formula, symmetry, observed, functional, lattice parameter a [Å], lattice parameter b [Å], lattice constant c [Å]
CsSmGeSe4, P212121, "a = 6.707, b = 7.067, c = 18.334 Å (298 K, diffraction, on the paper's own axes)", AM05, 6.775, 7.086, 18.625